Computed values

Calculations on PtRuMoTi (Ama2) with r²SCAN yield a mean atomic volume of 15 Å³/atom.

With GGA-PBEsol, we obtain for PbAlBHfSe₆ (R3) a mean atomic volume of 25 Å³/atom.

With AM05, we obtain for cubic antiperovskite Ca₃NSb a mean atomic volume of 22 Å³/atom. In experiments on it, the volume is 22.87 Å³/atom (diffraction).

Calculations on Ga₄In₂NP₄As (P1) ((100) plane strained biaxially by -0.5%) with GGA-PBEsol yield a mean atomic volume of 20 Å³/atom.

With GGA-PBEsol, we obtain for magnesium boron nitride (Mg₃BN₃) (P4/mmm) a mean atomic volume of 11 Å³/atom. Experiment gives Mg3BN3 (P63/mmc) a volume of 12.46 Å³/atom (diffraction).

With GGA-PBEsol, we obtain for AgK₃Rb₂O₂Te (Pmm2) a mean atomic volume of 31 Å³/atom.

With GGA-PBEsol, we obtain for AuNaF₆ (R-3) a mean atomic volume of 14 Å³/atom.

Calculations on Mo₃Ta (P4/mmm) with LDA yield a mean atomic volume of 16 Å³/atom.

With optB88-vdW, we obtain for TaNbCo6Al4 (I4/mmm) a mean atomic volume of 12 Å³/atom.

With optB88-vdW, we obtain for ordered Sn₀.₂₅Ge₀.₇₅O₂ (Immm) a mean atomic volume of 10 Å³/atom.

With HSE06, we obtain for ordered GaAs₀.₂₅Sb₀.₇₅ (Pmm2) a mean atomic volume of 27 Å³/atom.

With optPBE-vdW, we obtain for LaScCu2O2Te2 (P4mm) a mean atomic volume of 19 Å³/atom.

With HSE06, we obtain for ordered Sn₀.₁₂₅Ge₀.₆₂₅Si₀.₂₅ (Amm2) a mean atomic volume of 24 Å³/atom.

Calculations on AlAuCa (P-62m) with r²SCAN yield a mean atomic volume of 21 Å³/atom.

Calculations on K2PbGeBr6 (R3) (at 1.5 GPa) with LDA yield a mean atomic volume of 31 Å³/atom.

Calculations on In4N2PAs (I-4) (+3% biaxial strain in the (001) plane) with HSEsol yield a mean atomic volume of 20 Å³/atom.